Calculated properties

| Crystal | Theory | Remark | Result | experimental value |
|---|---|---|---|---|
| Ta(110)/ZrOS(110) contact | r2SCAN+rVV10 with HSE06 band edges | this method failed a lab check: a barrier's change between two metals on one substrate | electron Schottky barrier 0.622 eV; hole Schottky barrier 2.86 eV | - |
| P21/c SrBiO3(010) on F-43m AlAs(100) | r2SCAN+rVV10 | - | work of separation (WoS) 2.01 J m⁻²; smallest cross-interface atomic separation 1.70 Å; interface dipole potential step ΔV -0.739 eV | - |
| hexagonal TaSi2 | r2SCAN | - | shear modulus of elasticity 157 GPa; Young's modulus E 371 GPa | shear modulus 151 GPa (295 K, resonant ultrasound spectroscopy), Young's modulus 359 GPa (295 K, resonant ultrasound spectroscopy) |
| OsSi(100)/SrY2O4(001) | r2SCAN+rVV10 | - | work of separation (WoS) 1.67 J m⁻²; smallest cross-interface atomic separation 1.68 Å; interface dipole potential step ΔV 1.40 eV | - |